Q: What does PET-OMat-S (machine-learned potential) give for MgIrNiGa (space group #119)?
A: The volume is 13.8 Å³/atom.

Task: estimate the DFT-r2SCAN result for Heusler MnCo2Si (ε_biax = +0.5% in the (001) plane).
Answer: lowest optical phonon at the zone centre (negative if imaginary) 269.5 cm⁻¹

Q: What does SOGGA give for HfTaN (space group #31)?
A: The density of states within about 0.2 eV of the Fermi level is 0.260 states/eV per atom.

Task: estimate the TASK result for Ge3HfO8 (space group #12).
Answer: theoretical smallest direct gap 3.465 eV

Q: What does MACE-MPA-0 (machine-learned potential) give for RuLiZn2 (space group #123)?
A: The shear modulus (Hill average) is 49.16 GPa, the Young's modulus (Hill average) is 128.7 GPa, the elastic constant C11 is 194.1 GPa, the elastic constant C12 is 24.85 GPa, the elastic constant C13 is 106.9 GPa and the elastic constant C33 is 168.1 GPa.

Task: estimate the MACE-MPA-0 (machine-learned potential) result for LaNiRuSi2 (space group #119).
Answer: elastic constant C44 75.52 GPa, Poisson's ratio (Hill average) 0.279, longitudinal speed of sound in a polycrystal 5.330 km/s, transverse speed of sound in a polycrystal 2.951 km/s and elastic Debye temperature 379.6 K

Task: estimate the PBEsol+DMFT result for YTiAu2Ge2 (space group P3m1) (on the lattice of YScAu2Ge2).
Answer: theoretical band gap 0.00 eV

Q: What does r2SCAN+rVV10 give for GeAs2Te4 (space group R-3m)?
A: The lowest optical phonon at the zone centre (negative if imaginary) is -64.92 cm⁻¹.

Task: estimate the MS-B86bl result for D019 Fe3Ga (ε_biax = +0.8% in the (10-10) plane).
Answer: density of states within about 0.2 eV of the Fermi level 0.564 states/eV per atom, spin polarisation near the Fermi level -43.38 %, largest spin moment on one atom 2.405 μB, energy relative to the unstrained cell 1.315 meV/atom and mean in-plane stress, positive in tension 2.323 GPa
Measurements on unstrained Fe3Ga (Fm-3m) find an ordered moment of 1.7 μB (for Fe).

Q: What does r2SCANh give for SrTa2O6 (space group P4/mmm)?
A: The theoretical smallest direct gap is 4.011 eV.
Measurements on SrTa2O6 (orthorhombic, Pnma) find a band gap of 4.4 eV.

Task: estimate the DFT-PBEsol result for Ca2HgNSb (space group #123).
Answer: lattice constant a 4.835 Å, lattice constant c 4.524 Å, density 6.539 g/cm³ and mean distance to the nearest neighbour 2.534 Å

Task: estimate the DFT-PBEsol result for Ti2MoAl (space group #123).
Answer: volume 15.7 Å³/atom

Task: estimate the PET-MAD-S 1.6 (machine-learned potential) result for In2Al2PSb3 (space group P3m1) (on the lattice of In2Ga2PSb3) (remark: without LO-TO splitting).
Answer: top optical phonon 407 cm-1

Task: estimate the optB86b-vdW result for SnGe (space group #187) (ε = +1.5% along [0001], all other strain components zero).
Answer: density of states within about 0.2 eV of the Fermi level 0.062 states/eV per atom

Q: What does DFT-HSE06 give for chalcopyrite copper aluminum telluride (ε_biax = +3% in the (100) plane)?
A: The lowest optical phonon at the zone centre (negative if imaginary) is 60.09 cm⁻¹.

Q: What does DFT-HSE06 give for HgZn3S2Se2 (space group Amm2)?
A: The theoretical smallest direct gap is 1.579 eV.